| Formula | Symmetry | Case | Theory | Remark | Calculated E_gap [eV] | measured |
|---|---|---|---|---|---|---|
| AgGaS2 | No. 160 | - | HSEsol | - | 1.6 | AgGaS2 (I-42d): band gap 2.73 eV |
| CaAl2As2 | P63/mmc | - | optB88-vdW | - | 0.5 | - |
| Bi2O2Se | No. 139 | -2.4% axial strain in the [100] direction | revPBE0 | - | 1.8 | - |
| NbRu3 | No. 139 | -3.6% [001] uniaxial strain, lateral dimensions fixed | HSE | - | 0.0 | unstrained NbRu3 (phase not stated): band gap 0 eV (a metal, no gap) |
| CGe3Si2 | No. 8 | +2% (001) biaxial strain | GGA-PBEsol | - | 0.0 | - |
| Ga2Pd9Ta | No. 139 | I4/mmm ordering, 56% unlike pairs | GGA-PBEsol | - | 0.0 | - |
| Ba2HfNbSe6 | No. 123 | - | r²SCAN | - | 0.0 | - |
| Ba2CoO2S2Zn | No. 156 | +3.6% (0001) biaxial strain | HSE | - | 2.7 | - |
| La4InGaN2 | P-6m2 | on the lattice of Sc4InGaN2 | HSE | - | 0.0 | - |
| O2S | No. 9 | - | HSE06+D3 | - | 4.5 | - |
| Rh2Si2U | No. 129 | - | PBEsol+SOC | - | 0.0 | - |
| H6Mg2Ru | No. 225 | at p = 3 GPa | DD-RSH-CAM | doubtful: the k-points may have missed a band edge, or a crossing of bands | 5.3 | - |
| Al5AsGa3P7 | No. 160 | - | HSE | - | 2.1 | - |
| Rh2ZnPdBi8 | Cmmm | - | HSE | - | 0.0 | - |
| AuBa2Ir | No. 160 | -1.2% (0001) biaxial strain | GGA-PBEsol | - | 0.0 | - |
| Cd2S3Sn | No. 15 | - | GGA-PBEsol | - | 0.0 | - |